r2SCAN predicts that ordered MgBeS0.5Se1.5 (P3m1) has a conduction-band effective mass of 0.26 m0.
PBEsol gives Ag1 Ni3 Pd1 (C2/c) a near-Fermi-level density of states (DOS, window half-width ≈ 0.2 eV) of 1.504 states/eV per atom, a spin polarization around the Fermi energy of -75.22 % and a largest atomic spin magnetic moment of 0.693 μB.
HSE06 predicts that Sc3GeSe2 (Immm) (+3% uniaxial strain along [100], other dimensions held) (remark: without LO-TO splitting) has a maximum zone-center phonon frequency (no LO-TO splitting) of 259 cm-1.
PBEsol gives SrNi2Si (R-3m) a ΔEf of -0.51 eV per atom.
M06-SX predicts that Ta1 Ti2 W3 (P3m1) has a computed VBM–CBM gap of 0.00 eV.
PBEsol predicts that ordered Mg0.5Zn0.5S0.5Se0.5 (Pmm2) (remark: without LO-TO splitting) has a maximum zone-center phonon frequency (no LO-TO splitting) of 341 cm-1.
HSE06+D3(BJ) predicts that Hf2Te2Se5S3 (P1) (remark: doubtful: it includes the strain energy of another functional's geometry) has a ΔE_mix vs. C2/m HfTeSe4 and C2/m HfTeS4 of -3.038 meV atom⁻¹.
r²SCAN+D3(BJ) predicts that Sc2CH2 (P-3m1) has a ΔEf of -0.81 eV per atom.
HSE06 gives BaMgAg (I4/mmm) a near-Fermi-level density of states (DOS, window half-width ≈ 0.2 eV) of 0.588 states/eV per atom.
HSE06+D3 gives Mg1 O3 Si1 (P2_1/m) (remark: without LO-TO splitting) a maximum zone-center phonon frequency (no LO-TO splitting) of 1055 cm-1. Experimentally, Mg1 O3 Si1 (R-3) has a highest zone-centre phonon of 802 cm⁻¹ (powder, 293 K, Raman spectroscopy).
r2SCAN gives SnGe (C2/m) a theoretical density of 5.530 g/cm3, a mean nearest-neighbour (NN) spacing of 2.562 Å, a unit-cell parameter a of 14.30 Å, a b-axis lattice constant of 4.334 Å, a lattice constant c of 7.519 Å and a lattice parameter β (conventional cell) of 99.67 °.
PBEsol gives Ag1 Cu1 Hg1 Si1 Te4 (I-4) a volume per atom of 28.9 Å^3/atom.